First-principles data

DFT-PBEsol predicts that TiNb2TaSi4 (space group Pmm2) (on the lattice of TiMo2TaSi4) has an average distance from each atom to its closest neighbor of 2.590 Å and a Nb-site bond length averaged over the 12 nearest neighbours of 2.775 Å.

DFT-HSE06 gives MgPb$_3$S$_4$ (space group Pmm2) a theoretical band gap of 1.0 eV.

MACE-MPA-0 (machine-learned potential) predicts that ZrPt$_3$O (space group Pm$\bar{3}$m) has a lowest ω$_{opt}$(Γ) (< 0 if imaginary) of -94.37 1/cm.

HSE06+D3 predicts that CH$_2$ClI (space group Pna2$_1$) has a theoretical minimum direct energy gap of 4.806 eV.

BEEF-vdW predicts that CdZnHgBeS$_4$ (space group Cm) has an E$_f$ of -0.6 eV/atom.

WC+SOC predicts that PtRh$_2$Mg$_6$ (space group P$\bar{3}$m1) has a N(E) within ~0.2 eV of E$_F$ of 0.294 states/eV per atom.

SevenNet-0 (machine-learned potential) gives BiLaCa$_2$O$_6$ (space group C2/m) a lowest ω$_{opt}$(Γ) (< 0 if imaginary) of -37.79 1/cm.

DFT-PBEsol predicts that Ti$_7$PdGe$_4$ (space group P$\bar{3}$m1) has a cell volume per atom of 15 Å³/atom.

LMBJ predicts that MgO (space group Pm-3m) (at 12 GPa) has an orientationally averaged effective hole mass (harmonic average) of 1.181 m0.

DFT-HSE06 predicts that thortveitite (Sc$_2$Si$_2$O$_7$) (space group C2/m) (under 10 GPa pressure) has a cell volume per atom of 11 Å³/atom. Experimentally, Sc2Si2O7 (C2/m) at ambient pressure has a volume of 11.47 Å³/atom (diffraction).

DFT-r2SCAN predicts that AuCuIn2Bi4 (space group P3m1) (+1% biaxial strain in the (0001) plane, other dimensions held) has a theoretical band gap of 0.0 eV.

DFT-r2SCAN predicts that RuMn$_4$Nb$_5$ (space group P4/mmm) (+2% (001) biaxial strain) (remark: doubtful: the average over energy may be far from the value at the Fermi level itself, and can even change the other way) has a N(E) within ~0.2 eV of E$_F$ of 0.423 states/eV per atom.

DFT-PBEsol gives ordered LuSe$_{0.8}$S$_{0.2}$ (space group I4/mmm) (-1% (001) biaxial strain) a N(E) within ~0.2 eV of E$_F$ of 0.369 states/eV per atom and a mean biaxial stress (tension positive) of -2.151 GPa.

DFT-r2SCAN gives ordered Mg$_{0.5}$Cd$_{0.5}$Se (space group P$\bar{3}$m1) a cell volume per atom of 22 Å³/atom.

PBEsol+SOC predicts that Ni$_2$Co (space group Cmcm) has a N(E) within ~0.2 eV of E$_F$ of 1.197 states/eV per atom, a maximum site-projected spin moment of 1.680 μB and a magnitude of the largest atomic orbital magnetic moment of 0.072 μB.

HISS+SOC gives GaMg$_2$Zr (space group I4/mmm) a N(E) within ~0.2 eV of E$_F$ of 0.562 states/eV per atom and a Fermi velocity averaged over the Fermi surface of 5.392 10⁵ m/s.

r²SCAN+SOC predicts that VCo (space group Pm-3m) has a total magnetic moment per atom of 1.0 Bohr magnetons per atom.

r²SCAN+D4 predicts that purple plague (AuAl2) (space group Fm-3m) has a C44 of 58.30 GPa, a ν$_{VRH}$ of 0.334, an aggregate compressional wave velocity V$_P$ of 4.868 km/s, a transverse sound velocity v$_t$ of the polycrystalline aggregate of 2.433 km/s and a Debye temperature from elastic constants of 310.7 K. Experiment gives it a Debye temperature of 192 K (from 197Au recoil-free fraction, Mössbauer recoil-free fraction).

DFT-r2SCAN gives spinel Fe$_2$CoO$_4$ a cell length a of 8.418 Å, a density of 5.225 g/cm³ and an average distance from each atom to its closest neighbor of 1.958 Å. In experiments on Fe2CoO4 (Fd-3m), a = 8.39 Å (spinel, 298 K) and the density is 5.29 g/cm³ (spinel, X-ray density).

SevenNet-l3i5 (machine-learned potential) gives MnCo8 (space group I4/mmm) a G$_H$ of 74.92 GPa, a Young's modulus E in the Hill approximation of 170.4 GPa, a C11 of 238.8 GPa, a C12 of -67.25 GPa, a C13 of 59.26 GPa and a C33 of 125.7 GPa.

DFT-r2SCAN predicts that Sc$_4$YN$_5$ (space group R$\bar{3}$m) (ε_[1$\bar{1}$00] = +1%, uniaxial) has a cell volume per atom of 12 Å³/atom.

MN12-SX predicts that NbTaI$_6$Br$_2$ (space group C2) (ε_[010] = +1.5%, uniaxial) has a theoretical band gap of 1.2 eV.

MACE-MPA-0 (machine-learned potential) predicts that MoSi$_4$C$_5$ (space group R3m) has a compression modulus of 198 GPa.

r²SCAN+rVV10 predicts that Ca2NiCu3Ga4 (space group P-4m2) (remark: doubtful) has a N(E) within ~0.2 eV of E$_F$ of 0.418 states/eV per atom.

optB88-vdW predicts that SnSSe (space group Ima2) has a theoretical minimum direct energy gap of 1.526 eV.

TASK predicts that PdS$_6$Br$_2$ (space group P$\bar{1}$) (ε_[001] = -1%, uniaxial) has a theoretical band gap of 1.4 eV.

DFT (LDA) predicts that SiS$_2$ (space group P4$_2$/nmc) (in the GeS$_2$ lattice) has a theoretical minimum direct energy gap of 1.490 eV.

HSE06+D3(BJ) gives SbP$_3$Se$_6$ (space group P2$_1$/m) a theoretical minimum direct energy gap of 0.841 eV.

DFT-HSE06 gives L12 SnNi$_3$ (-1% (001) biaxial strain) a theoretical band gap of 0.0 eV. Measurements on unstrained SnNi3 (P63/mmc) find a band gap of 0 eV (a metal, no gap).

v2-sregTM gives Ga$_2$B$_2$P$_3$Sb (space group R3m) (remark: doubtful) an electron band mass of 0.23 m0.

MACE-MPA-0 (machine-learned potential) predicts that BiGd$_4$SbC$_4$ (space group P4/mmm) has a cell volume per atom of 21 Å³/atom.

r²SCAN+rVV10 gives Sn3Si5C8 (space group P3m1) (at 1 GPa) a cell volume per atom of 13 Å³/atom.